{"formula": "Ni2FeNbO6", "sg": "R3", "xc": "PBE+U", "maximum site-projected spin moment [μB]": 4.280}
{"formula": "monoclinic CsRbSc2Se4 (cesium rubidium scandium selenide)", "sg": "C2/m", "case": "uniaxially strained by -1.5% along [001]", "xc": "PBE0", "theoretical smallest direct gap [eV]": 3.059}
{"formula": "zinc-blende zirconium(IV) carbide", "experimental value": "ZrC (rock salt, Fm-3m): bulk modulus 223.1 GPa (single crystal, from stiffness constants)", "xc": "PET-OMat-S (machine-learned potential)", "B0 [GPa]": 134}
{"formula": "Cu", "sg": "Fm-3m", "xc": "vdW-DF-C09", "electronic DOS in a window of about ±0.2 eV centered on the Fermi energy [states/eV per atom]": 0.285, "mean Fermi speed [10⁵ m/s]": 11.37}
{"formula": "YNbO4", "sg": "I-4m2", "xc": "GGA-PBE", "remark": "doubtful: it includes the strain energy of another functional's geometry", "ΔEf [eV/atom]": -3.1}
{"formula": "trigonal VSnS4 (vanadium tin sulfide)", "sg": "P3m1", "case": "biaxially strained by -2.25% in the (0001) plane", "xc": "LDA (VWN)", "magnetic moment [Bohr magnetons per atom]": 0.1}
{"formula": "TaNb5Mo6Al4", "sg": "C2", "case": "+2.4% biaxial strain in the (001) plane, other dimensions held", "xc": "vdW-DF", "remark": "doubtful", "electronic DOS in a window of about ±0.4 eV centered on the Fermi energy [states/eV per atom]": 0.894}
{"formula": "filled skutterudite LaFe4P12", "experimental value": "density 5.08 g/cm³ (X-ray density, X-ray diffraction), a = 7.831 Å (powder X-ray diffraction)", "xc": "LDA", "volumetric mass density [g/cm^3]": 5.314, "average nearest-neighbor distance ⟨dNN⟩ [Å]": 2.256, "lattice constant a [Å]": 7.712, "average nearest-neighbor distance at the 12-coordinate La site [Å]": 2.966}
{"formula": "tetragonal NaLaSn2O6 (sodium lanthanum tin oxide)", "sg": "P4/mmm", "xc": "GGA-PBE", "remark": "doubtful", "direction-averaged hole mass mh (harmonic mean) [m₀]": 2.062}
{"formula": "hexagonal H4NF", "sg": "P6_3mc", "case": "biaxially strained by +1% in the (0001) plane, cell otherwise fixed", "xc": "r²SCAN", "energy relative to the unstrained structure [meV per atom]": 0.409, "mean in-plane stress σ∥ (positive = tensile) [GPa]": 0.636}
{"formula": "Mg5CdO6", "sg": "Cm", "case": "on the lattice of Mg5ZnO6", "xc": "LDA", "direction-averaged hole mass mh (harmonic mean) [m₀]": 2.829}
{"formula": "rhombohedral CsO3Cl", "sg": "R3m", "case": "biaxially strained by +0.75% in the (11-20) plane", "xc": "GGA-PBE", "εs": 7}
{"formula": "rhombohedral In2GaAl2N5 (indium gallium aluminum nitride)", "sg": "R3m", "xc": "PET-OMat-S (machine-learned potential)", "volume [Å3/atom]": 13}
{"formula": "L10 NiFe", "sg": "P4/mmm", "case": "started as Cmmm", "experimental value": "NiFe (alloy, Fm-3m): ordered moment 2.6 μB (for Fe, neutron diffuse scattering)", "xc": "LDA", "electronic DOS in a window of about ±0.2 eV centered on the Fermi energy [states/eV per atom]": 0.601, "mean Fermi speed [10⁵ m/s]": 4.709, "electron spin polarization in an energy window around EF [%]": -37.71, "maximum site-projected spin moment [μB]": 2.643, "energy per atom referenced to the CsCl-type structure [meV per atom]": -177.3}
{"formula": "orthorhombic LiLaZnAs2 (lithium lanthanum zinc arsenide)", "sg": "Pmmm", "case": "under 5 GPa", "xc": "AM05", "remark": "doubtful", "electronic DOS in a window of about ±0.2 eV centered on the Fermi energy [states/eV per atom]": 0.293}
{"formula": "Ga2AlP3", "sg": "I-4m2", "case": "-1.6% biaxial strain in the (001) plane", "xc": "GGA-PBE", "volume [Å3/atom]": 20}
{"formula": "hexagonal SnSeTe", "sg": "P6_3mc", "xc": "MACE-MPA-0 (machine-learned potential)", "remark": "doubtful: it includes the strain energy of another functional's geometry", "ΔEf [eV/atom]": -0.1}
{"formula": "orthorhombic TaNb2P3 (tantalum niobium phosphide)", "sg": "Fdd2", "case": "+3% [010]/[001] shear strain", "xc": "r²SCAN", "energy relative to the unstrained structure [meV per atom]": 5.030, "shearing stress (τ) [GPa]": 3.422}
{"formula": "orthorhombic Sc2InN3 (scandium indium nitride)", "sg": "Immm", "xc": "GGA-PBE", "longest Sc–X distance (X = first-shell neighbor) [Å]": 2.296}
{"formula": "CsCl-type LuHg", "sg": "Pm-3m", "experimental value": "volume 23.46 Å³/atom (diffraction)", "xc": "PET-OMat-S (machine-learned potential)", "volume [Å3/atom]": 24}
{"formula": "tetragonal CsYCr2O6 (cesium yttrium chromium oxide)", "sg": "P4/mmm", "xc": "GGA-PBE", "density of states at the Fermi level [states/eV per atom]": 0.279, "electron spin polarization in an energy window around EF [%]": 100, "maximum site-projected spin moment [μB]": 1.634}
{"formula": "CsO", "sg": "Immm", "case": "-1% biaxial strain in the (100) plane", "xc": "GLLB-SC", "theoretical energy band gap [eV]": 4.7}
{"formula": "thortveitite-type magnesium diarsenate", "case": "biaxially strained by -3% in the (010) plane", "experimental value": "unstrained Mg2As2O7 (C2/m): highest zone-centre phonon 1006 cm⁻¹ (powder, highest infrared absorption maximum)", "xc": "GGA-PBE", "remark": "without LO-TO splitting", "highest phonon wavenumber at q = 0 (without LO–TO splitting) [cm⁻¹]": 966}
{"formula": "trigonal ordered ZnS0.875Se0.125", "sg": "P3m1", "case": "biaxially strained by -0.75% in the (0001) plane", "xc": "Stillinger-Weber (force field)", "volume [Å3/atom]": 20}
{"formula": "Al3InP4", "sg": "P-43m", "case": "P-43m order", "xc": "GGA-PBE", "lattice constant a [Å]": 5.612, "volumetric mass density [g/cm^3]": 3.004, "average nearest-neighbor distance ⟨dNN⟩ [Å]": 2.414}
{"formula": "tetragonal Cs2CuAsF6", "sg": "P4/mmm", "xc": "LDA+U", "theoretical energy band gap [eV]": 0.0}
{"formula": "rutile tin(IV) oxide", "experimental value": "band gap 3.5 eV (n-type electrode)", "xc": "GW (G0W0@PBE)", "theoretical energy band gap [eV]": 2.5}
{"formula": "hexagonal ordered Mo0.5W0.5S2", "sg": "P-6m2", "case": "biaxially strained by +0.5% in the (0001) plane", "xc": "PET-OMat-S+D3(BJ) (machine-learned potential)", "remark": "without LO-TO splitting", "highest phonon wavenumber at q = 0 (without LO–TO splitting) [cm⁻¹]": 458}
{"formula": "RuPt2Ni", "sg": "P4/mmm", "case": "-3.6% uniaxial strain along [110]", "xc": "SCAN", "remark": "doubtful", "mean Fermi speed [10⁵ m/s]": 3.137}
{"formula": "Sn3GeO4", "sg": "C2/m", "case": "-1.5% uniaxial strain along [001]", "xc": "rev-vdW-DF2", "volume [Å3/atom]": 17}
{"formula": "hexagonal ZrNbB4 (zirconium niobium boride)", "sg": "P6/mmm", "case": "cell parameters taken from TiNbB4", "xc": "PET-OMAD-S (machine-learned potential)", "B0 [GPa]": 336}
{"formula": "orthorhombic ordered Zr0.5Hf0.5O2", "sg": "Pmmn", "xc": "HSE06@PBE", "theoretical smallest direct gap [eV]": 6.306}